Calculated properties

formula  space group  system  lab value  method  remark  result
AlMo6Pt  Pm-3, No. 200  +3% [110] uniaxial strain, lateral dimensions fixed  -  GGA-PBEsol  -  density of states within about 0.2 eV of the Fermi energy 0.562 states/eV per atom; strain energy per atom 16.50 meV per atom; uniaxial tensile stress (negative in compression) 11.61 GPa
ordered Ge1.5Si1.5P4  P-6, No. 174  -  -  PET-OMat-S (machine-learned potential)  -  heat of formation 0.16 eV atom⁻¹
NbSSe  P-3m1, No. 164  -  -  GFN1-xTB (tight binding)  -  density of states within about 0.2 eV of the Fermi energy 1.445 states/eV per atom
GeHgIr4Mn2  R-3m, No. 166  (0001) in-plane biaxial strain of -1.5%  -  GGA-PBE  -  unit-cell parameter a 4.313 Å; c-axis length 21.97 Å; ρ 16.21 g cm⁻³; mean nearest-neighbour distance 2.573 Å; shortest bond length from Mn to its first coordination sphere 2.563 Å; maximum distance from Mn to its first-shell neighbors 3.125 Å
GeHfO6Sr2  Fm-3m, No. 225  -  -  r²SCAN  -  heat of formation -3.08 eV atom⁻¹
TaNbO2S2  Cm  +2.4% biaxial strain in the (100) plane  -  LDA  -  computed band gap 0.00 eV
ScInGa2O6  R3  -  -  WC  -  electron effective mass 0.29 m_e
CaHfO6PbZr  F-43m, No. 216  -  -  GGA-PBEsol  doubtful: it includes the strain energy of another functional's geometry  heat of formation -2.99 eV atom⁻¹
ordered Cd0.5Zn0.5Te  P3m1, No. 156  (0001) biaxial strain, ε_∥ = +2%, ε_⊥ = 0  -  r²SCAN  -  electron effective mass 0.10 m_e
BaSrRu2O6  P4/mmm  -1% biaxial strain in the (100) plane  -  GGA-PBEsol  -  c-axis length 7.820 Å; ρ 7.122 g cm⁻³; mean nearest-neighbour distance 2.118 Å; shortest bond length from Sr to its first coordination sphere 2.706 Å; maximum distance from Sr to its first-shell neighbors 2.793 Å; out-of-plane strain ε_⊥ for the (100) orientation 0.771 %
Al3AsS3  R3m, No. 160  -  -  PET-OMat-S (machine-learned potential)  doubtful: the cell is unstable against strain in DFT  elastic tensor component C11 63.65 GPa; elastic tensor component C12 58.25 GPa; elastic tensor component C13 18.62 GPa; elastic tensor component C33 27.14 GPa; elastic tensor component C44 2.36 GPa
ilmenite-type lithium metaarsenate  R-3, No. 148  -  volume = 9.48 Å³/atom (diffraction)  GGA-PBEsol  -  volume 9.6 Å3/atom